MEAM (force field) predicts that 6H-silicon carbide (under biaxial strain of +1.6% in the (11-20) plane) has a V/N of 10.6 Å³ per atom. In the lab, unstrained SiC (6-layer polytype, P63mc) shows a volume of 10.36 Å³/atom (diffraction).